Calculated properties

When CaCd2AsP (P2/m) is calculated with HSEsol, the calculated band gap E$_{g}$ is 1.27 eV.
We ran r2SCAN meta-GGA on TaTi$_{2}$C$_{2}$ (P6$_{3}$mc, No. 186) (remark: the magnetic order is undecided) and found that its net spin moment is 0.15 μ_B/atom.
When Na$_{3}$Mg$_{2}$C$_{2}$N$_{13}$ (C2/m, No. 12) is calculated with r2SCAN+rVV10, the ρ is 2.21 g/cm³, the energy relative to competing phases is 46 meV atom⁻¹ and the cohesion energy is 4.64 eV per atom.
We ran DD-RSH-CAM with spin-orbit coupling on Li2CuVS4 (I-4) and found that its calculated DD-RSH-CAM E$_{g}$(min. direct) − E$_{g}$(fundamental) is 0.35 eV.
We ran r2SCAN meta-GGA on Al$_{8}$Mn$_{4}$Eu (I4/mmm, No. 139) and found that its cell volume per atom is 16.0 A^3/atom.
When monoclinic germanium phosphide is calculated with HSE06 hybrid DFT, the calculated E$_{g}$ (direct) is 1.73 eV. As measured, GeP (C2/m) has a band gap of 0.9 eV.
When Pd$_{3}$Cs$_{2}$S$_{4}$ (Fmmm, No. 69) is calculated with r2SCAN meta-GGA, the net spin moment is 0.00 μ_B/atom.
When Be$_{11}$C$_{4}$N$_{2}$ (Amm2, No. 38) is calculated with r2SCAN+rVV10, the cell volume per atom is 7.0 A^3/atom.
We ran r2SCAN meta-GGA on LiScF4 (I-4m2) and found that its calculated band gap E$_{g}$ is 6.35 eV.
We ran r2SCAN+rVV10 on anti-K2NiF4-type Ca$_{4}$P$_{2}$O and found that its net spin moment is 0.00 μ_B/atom.
When LuCuAu2Cl6 (P-1) is calculated with HSE06 hybrid DFT, the calculated E$_{g}$ (direct) is 3.62 eV.
When Al$_{2}$Fe$_{3}$Ag$_{5}$O$_{10}$ (Pm, No. 6) is calculated with r2SCAN meta-GGA, the ρ is 5.78 g/cm³, the energy relative to competing phases is 86 meV atom⁻¹ and the cohesion energy is 4.65 eV per atom.